Computed values

Zn2TiSiO6 [P4/mmm]
functional: SevenNet-l3i5 (machine-learned potential)
shear modulus (Hill average): 80.48 GPa
Young's modulus (Hill average): 214.1 GPa
elastic constant C11: 338.1 GPa
elastic constant C12: 175.0 GPa
elastic constant C13: 140.5 GPa
elastic constant C33: 307.8 GPa

orthorhombic InS [Pnnm], starting from orthorhombic Pnnm
functional: GGA-PBEsol
shear modulus (Hill average): 20.63 GPa
Young's modulus (Hill average): 51.32 GPa
Poisson's ratio (Hill average): 0.244
longitudinal speed of sound in a polycrystal: 3.392 km/s
transverse speed of sound in a polycrystal: 1.974 km/s

PbBrI [P3m1]
functional: rev-vdW-DF2
shear modulus (Hill average): 7.06 GPa
Young's modulus (Hill average): 18.27 GPa
elastic constant C11: 29.41 GPa
elastic constant C12: 9.62 GPa
elastic constant C13: 10.04 GPa

β-Ge3N4 [P63/m]
functional: r²SCAN
shear modulus (Hill average): 88.08 GPa
Young's modulus (Hill average): 230.3 GPa
elastic constant C11: 319.5 GPa
elastic constant C12: 164.3 GPa
elastic constant C13: 97.45 GPa
experimental value: Ge3N4 (Fd-3m): shear modulus = 188 GPa (laser ultrasonics)